Calculated properties

As measured, unstrained PtSn2 (Fm-3m) has a = 6.432 Å (polycrystal, Guinier powder XRD). According to PBEsol, fluorite-type PtSn<sub>2</sub> (+3% uniaxial strain along [111]) has a length of lattice vector a of 6.473 angstrom, a volumetric mass density of 10.61 g cm⁻³, a ⟨d<sub>NN</sub>⟩ of 2.786 angstrom, a distance from platinum to the closest atom in its first coordination shell of 2.786 angstrom, a maximum first-shell bond length around platinum of 2.854 angstrom and a mean ε<sub>trans</sub> of -1.186 %.
According to rev-vdW-DF2, antiperovskite Ti<sub>3</sub>InC has a Poisson's ratio (Voigt–Reuss–Hill average) of 0.252, a v<sub>L</sub> (polycrystal) of 6.779 km s⁻¹, a shear sound speed (polycrystalline) of 3.902 km s⁻¹ and an elastic-constant Debye temperature T<sub>D</sub> of 521.1 K.
At the r2SCAN level, TaNbC2 (space group P-6m2) shows an enthalpy of formation of -0.28 eV/atom.
Experimentally, unstrained PbTe (cubic, Fm-3m) has a shear modulus of 22 GPa (polycrystal, 293 K, isotropic average from single-crystal data) and a Poisson's ratio of 0.27 (293 K, polycrystal average from single-crystal data). Experimentally, unstrained PbTe (rock salt, Fm-3m) has a Young's modulus of 54.1 GPa (ultrasonic sound velocity). At the PET-OMAD-S (machine-learned potential) level, lead telluride (PbTe) (space group #225) (on the lattice of BaTe) shows an isotropic shear modulus μ (Hill approximation) of 12.56 GPa, a Hill-averaged Young's modulus of 29.02 GPa, a single-crystal elastic constant C11 of 38.78 GPa, a single-crystal elastic constant C12 of 1.67 GPa, a single-crystal elastic constant C44 of 9.63 GPa and a Poisson's ratio (Voigt–Reuss–Hill average) of 0.155.
According to r2SCAN, Al<sub>2</sub>BP<sub>3</sub> (space group #119) (-1% uniaxial strain along [100]) has a computed electronic band gap of 1.03 eV.
In the lab, GeTe (R3m) shows a = 4.16, c = 10.677 Å (powder XRD) and a density of 6.19 g/cm³ (rhombohedral). According to r2SCAN, α-GeTe (space group #160) has a length of lattice vector a of 4.187 angstrom, a lattice constant c of 11.03 angstrom, a volumetric mass density of 5.957 g cm⁻³, a ⟨d<sub>NN</sub>⟩ of 2.814 angstrom, a distance from germanium to the closest atom in its first coordination shell of 2.814 angstrom and a maximum first-shell bond length around germanium of 3.293 angstrom.
At the PET-OMAD-S (machine-learned potential) level, intermetallic RuIr (space group #164) shows a single-crystal elastic constant C44 of 154.7 GPa, a Poisson's ratio (Voigt–Reuss–Hill average) of 0.268, a v<sub>L</sub> (polycrystal) of 5.812 km s⁻¹, a shear sound speed (polycrystalline) of 3.273 km s⁻¹ and an elastic-constant Debye temperature T<sub>D</sub> of 453.5 K.
According to AM05, AgNCO (space group #160) has a computed direct band gap of 1.877 eV.
According to PBEsol, AlBP<sub>2</sub> (space group #156) (+0.5% biaxial strain in the (11-20) plane) (remark: doubtful: the gap is so narrow that the bands may be inverted) has a harmonic mean of the directional hole effective masses of 0.406 m_0.
According to PET-OMat-S+D3(BJ) (machine-learned potential), MgZn<sub>2</sub>SeTe<sub>2</sub> (space group #119) has an isotropic shear modulus μ (Hill approximation) of 18.37 GPa, a Hill-averaged Young's modulus of 48.82 GPa, a single-crystal elastic constant C11 of 79.84 GPa, a single-crystal elastic constant C12 of 22.06 GPa, a single-crystal elastic constant C13 of 39.49 GPa and a single-crystal elastic constant C33 of 66.08 GPa.
Experiment gives ScN (Fm-3m) a volume of 11.39 Å³/atom (diffraction). According to PW91, cubic ScN has a cell volume per atom of 11.5 Å³ per atom.
Measurements on unstrained ZrO2 (P42/nmc) find a volume of 11.16 Å³/atom (diffraction). At the PET-OMat-S (machine-learned potential) level, t-ZrO<sub>2</sub> (+2% biaxial strain in the (001) plane) shows a cell volume per atom of 11.9 Å³ per atom.
At the non-SCC DFTB (tight binding) level, β-cristobalite SiO<sub>2</sub> (space group #122) (-1.5% biaxial strain in the (001) plane) shows a strain energy of 0.756 meV/atom and a ⟨σ<sub>∥</sub>⟩ (tension positive) of -0.574 GPa.
According to PBEsol, intermetallic LiNi<sub>2</sub>Sn (space group #225) has a DOS within ~0.2 eV of E<sub>F</sub> of 0.606 states/eV per atom, a mean magnitude of the group velocity on the Fermi surface of 5.362 10⁵ m/s, an isotropic shear modulus μ (Hill approximation) of 29.17 GPa, a Hill-averaged Young's modulus of 81.26 GPa, a single-crystal elastic constant C11 of 131.6 GPa and a single-crystal elastic constant C12 of 123.7 GPa.
At the PBE level, magnesium zinc selenide (MgZnSe<sub>2</sub>) (space group #166) shows an electron band mass of 0.21 m_0.
In the lab, InP (F-43m) at ambient pressure shows a band gap of 1.42 eV (Varshni fit to 0 K). At the GW (G₀W₀@PBE) level, indium phosphide (InP) (at 6 GPa) shows a computed electronic band gap of 1.68 eV.
According to PET-OMAD-S (machine-learned potential), zinc cadmium oxide (Zn<sub>3</sub>CdO<sub>4</sub>) (space group #221) has a B<sub>0</sub> of 173 GPa.
According to LDA, gallium arsenide (GaAs) (-1.2% uniaxial strain along [110]) has a lowest ω<sub>opt</sub>(Γ) (< 0 if imaginary) of 272.5 cm^-1.
At the PBEsol level, strontium lead fluoride (SrPbF<sub>4</sub>) (space group #123) shows a shear sound speed (polycrystalline) of 2.149 km s⁻¹ and an elastic-constant Debye temperature T<sub>D</sub> of 281.7 K.
At the r2SCAN level, half-Heusler TiCoSb (space group #216) shows a computed electronic band gap of 1.21 eV.
Experimentally, CsCl (Fm-3m) has a density of 3.23 g/cm³ (halite type, high-temperature phase) and a = 7.094 Å (B1, high-temperature form, above 470 C). According to PBEsol, rock-salt CsCl (space group #225) has a volumetric mass density of 3.421 g cm⁻³, a ⟨d<sub>NN</sub>⟩ of 3.444 angstrom, a length of lattice vector a of 6.889 angstrom and a ⟨d⟩ from the Cs site to its 6 NNs of 3.444 angstrom.
At the PBE level, antifluorite Na<sub>2</sub>S (space group #225) shows a Poisson's ratio (Voigt–Reuss–Hill average) of 0.236, a v<sub>L</sub> (polycrystal) of 5.337 km s⁻¹, a shear sound speed (polycrystalline) of 3.138 km s⁻¹ and an elastic-constant Debye temperature T<sub>D</sub> of 360.4 K.
At the PBEsol level, vanadium ruthenium silicide (VRuSi) (space group #216) (remark: without LO-TO splitting) shows a maximum zone-center phonon frequency (no LO-TO splitting) of 292 cm^-1.
In experiments on Ag (Fm-3m) at ambient pressure, the volume is 16.87 Å³/atom (diffraction). At the PET-OMAD-S (machine-learned potential) level, Ag (at 4.5 GPa) shows a cell volume per atom of 16.0 Å³ per atom.
According to PBEsol, intermetallic W<sub>4</sub>Mo (space group #166) has an electrical resistivity at 300 K of 5.4 μΩ·cm.
According to PET-OMat-S (machine-learned potential), titanium molybdenum carbide (TiMoC) (space group #109) has a lowest ω<sub>opt</sub>(Γ) (< 0 if imaginary) of 147.5 cm^-1.
In the lab, ZnO (P63mc) at ambient pressure shows a volume of 11.90 Å³/atom (293 K, diffraction). At the PET-MAD-S 1.6 (machine-learned potential) level, zinc oxide (ZnO) (at 6 GPa) shows a cell volume per atom of 11.4 Å³ per atom.
Measurements on Na2O (Fm-3m) find a volume of 14.25 Å³/atom (diffraction). At the SCAN level, Na2O (space group Fm-3m) shows a cell volume per atom of 13.7 Å³ per atom.
At the MACE-MPA-0 (machine-learned potential) level, zinc osmium oxide (ZnOsO<sub>4</sub>) (space group #13) (remark: without LO-TO splitting) shows a maximum zone-center phonon frequency (no LO-TO splitting) of 739 cm^-1.
According to PBEsol, B<sub>2</sub>NAs (space group #115) (-3% uniaxial strain along [110]) (remark: without LO-TO splitting) has a maximum zone-center phonon frequency (no LO-TO splitting) of 841 cm^-1.
At the PBEsol level, Al<sub>2</sub>AsSb (space group #115) shows a length of lattice vector a of 4.183 angstrom, a lattice constant c of 5.921 angstrom, a volumetric mass density of 4.018 g cm⁻³, a ⟨d<sub>NN</sub>⟩ of 2.532 angstrom, a distance from aluminum to the closest atom in its first coordination shell of 2.500 angstrom and a maximum first-shell bond length around aluminum of 2.628 angstrom.
In experiments on GaSb (F-43m), the band gap is 0.7 eV (zincblende, 300 K). At the r2SCAN level, gallium antimonide (GaSb) shows a computed electronic band gap of 0.38 eV.